Calculated properties

LiInO2 (space group R-3m, No. 166)
functional: PBE
volume per atom: 11.3 Å³/atom

ordered In0.5Ga0.5P (space group P3m1, No. 156), (0001) plane strained biaxially by +1.2%
functional: PET-MAD-S 1.6 (machine-learned potential)
volume per atom: 23.4 Å³/atom

orthorhombic LaInO3 (space group Pnma, No. 62), -1.5% [010] uniaxial strain
functional: PBE
volume per atom: 14.4 Å³/atom
experimental value: unstrained LaInO3 (Pnma): volume 13.97 Å³/atom (295 K, diffraction)

Zr2Si3C2Ge3 (space group R3m, No. 160)
functional: PBE
volume per atom: 17.7 Å³/atom